Mg2TeI2 [R-3m] by r²SCAN+rVV10 → Vzz at the I nucleus -4.10 ×10²¹ V/m², I-site field-gradient asymmetry parameter 0.00, absolute value of the nuclear quadrupole coupling constant of iodine 68.2 MHz, highest pure quadrupole resonance frequency of iodine 20.4 MHz
ZnCdPt2 [P4/mmm] by DFT (r2SCAN) → V/N 15.6 A^3/atom [observed: volume 15.22 Å³/atom (diffraction)]
Sc6Pt5 [Immm] by DFT (r2SCAN) → interband contribution to ε2 at 3 eV 5.8, interband contribution to ε2 at 5 eV 14
AgNi9Nb2 [P4/mmm] by DFT (r2SCAN) → net magnetization 0.00 μ_B/atom